Calculated properties

HSE06 gives Ba<sub>2</sub>Hf<sub>3</sub>O<sub>9</sub>Sr (P4/mmm) a theoretical VBM–CBM gap of 5.1 eV.
PBEsol gives Ge<sub>5</sub>Si<sub>4</sub>Sn<sub>3</sub> (P3m1) a cell volume per atom of 24 Å³/atom.
PBE+U gives AgF<sub>9</sub>MnTl<sub>4</sub> (Pmc2<sub>1</sub>) a net magnetization of 0.2 μB/atom.
In experiments on GaPO4 (P3121), the volume is 12.60 Å³/atom (173 K, diffraction). SevenNet-0 (machine-learned potential) predicts that quartz-type gallium orthophosphate has a cell volume per atom of 14 Å³/atom.
r2SCAN predicts that K2NiSn2O6 (C2221) has a maximum local spin moment of 1.650 μ_B.
In the lab, Cs2PdBr6 (Fm-3m) shows a band gap of 1.6 eV. HSE06@PBE predicts that vacancy-ordered double perovskite cesium hexabromopalladate has a theoretical VBM–CBM gap of 1.6 eV.
PBE predicts that InN<sub>2</sub>Sc (R-3m) (under biaxial strain of +2% in the (0001) plane) has a cell volume per atom of 13 Å³/atom.
MACE-MPA-0 (machine-learned potential) gives CuGaO<sub>6</sub>Ti<sub>2</sub> (P4/mmm) a cell volume per atom of 11 Å³/atom.
revPBE predicts that dicobalt silicide (Co<sub>2</sub>Si) (Fm-3m) (FM) (remark: doubtful) has a DOS near E<sub>F</sub> (about ±0.4 eV) of 1.258 states/eV per atom and a spin polarization near the Fermi level of -26.95 %.
r2SCAN gives L12 Ag<sub>3</sub>Au a theoretical VBM–CBM gap of 0.0 eV.
HSEsol predicts that InN<sub>4</sub>Sc<sub>2</sub>Y (I-4m2) (+1.5% (001) biaxial strain, out-of-plane dimension fixed) has a theoretical minimum direct band gap of 1.799 eV.
PET-MAD-S 1.6 (machine-learned potential) predicts that Nb<sub>4</sub>OP<sub>2</sub> (P-6m2) has a cell volume per atom of 16 Å³/atom.
r2SCAN gives Cd<sub>2</sub>CuGaS<sub>4</sub> (I-42m) an enthalpy of formation of -0.8 eV/atom.
PBEsol predicts that ScGa2AlO6 (Cm) has a conduction-band effective mass of 0.36 m₀.
PBEsol predicts that La<sub>3</sub>O<sub>6</sub>Sc (R3) (under biaxial strain of -0.8% in the (0001) plane) has a cell volume per atom of 17 Å³/atom.
GFN1-xTB (tight binding) predicts that Ge<sub>3</sub>Si (P3m1) (under biaxial strain of +2% in the (0001) plane) has a cell volume per atom of 24 Å³/atom.